Computed values

GGA-PBE run on Bi4Se3Te3, free-standing 2D crystal (remark: without LO-TO splitting) finished: highest zone-center phonon = 161 cm-1
PBE+D3 run on Ge2CO2, sheet, -1.5% biaxial strain in its plane finished: electron affinity = 6.09 eV
GGA-PBEsol run on Mg3S2Se (P3m1) finished: lowest optical phonon at the zone centre (negative if imaginary) = 35.77 cm⁻¹, mean electronic relative permittivity = 4.333, long-wavelength refractive index (mean over directions) = 2.082, birefringence (extraordinary less ordinary index) = 0.027
GGA-PBEsol run on Be2HfCo (Fm-3m) finished: lowest optical phonon at the zone centre (negative if imaginary) = 162.8 cm⁻¹
MACE-MPA-0 (machine-learned potential) run on GeGa2Te4 (I-4m2) (remark: without LO-TO splitting) finished: highest zone-center phonon = 154 cm-1
PET-MAD-S 1.6 (machine-learned potential) run on As2Sb2SeTe5 (Pm) (remark: without LO-TO splitting) finished: highest zone-center phonon = 202 cm-1
GGA-PBEsol run on BaNi2O8P2 (R-3), +1% biaxial strain parallel to (10-10) finished: largest spin moment on one atom = 1.560 μB, energy relative to the unstrained cell = 0.797 meV/atom, mean in-plane stress, positive in tension = 1.430 GPa [experiment: unstrained BaNi2O8P2 (R-3): ordered moment 2 μB (for Ni, 4.2 K, neutron diffraction)]
GGA-PBE run on tetragonal strontium acetylide (I4/mmm), uniaxially strained by +1.5% along [110] finished: theoretical band gap = 1.73 eV
SCAN run on KLaO6Zr2 (Pmm2) (remark: doubtful) finished: hole mass (harmonic mean over directions) = 2.083 m_e
r²SCAN run on GaTe, sheet finished: lowest optical phonon at the zone centre (negative if imaginary) = 46.95 cm⁻¹
PBE+D3(BJ) run on B2In2N3P (P3m1) finished: formation energy = 0.29 eV/atom
optB88-vdW run on NaCuF2 (P4/mmm) finished: mean Fermi velocity = 1.823 10⁵ m/s
LDA (VWN) run on HfPtS4 (P2/m), +0.8% biaxial strain parallel to (001) (remark: doubtful: the k-points may have missed a band edge, or a crossing of bands) finished: electron effective mass = 0.45 m_e
GGA-PBEsol run on Hg3S2Se (I-4m2) (remark: doubtful) finished: shear modulus (Hill average) = 14.08 GPa, Young's modulus (Hill average) = 39.03 GPa, elastic constant C11 = 82.99 GPa, elastic constant C12 = 36.85 GPa, elastic constant C13 = 51.96 GPa, elastic constant C33 = 66.78 GPa
GGA-PBE run on IrSi2VZr (I-4m2) finished: magnetic moment = 0.44 μB/atom
GGA-PBE run on zinc metasilicate (Imm2), uniaxially strained by -1% along [010] finished: longest distance from Zn to its first shell of neighbours = 2.046 Å, mean transverse strain = 0.176 %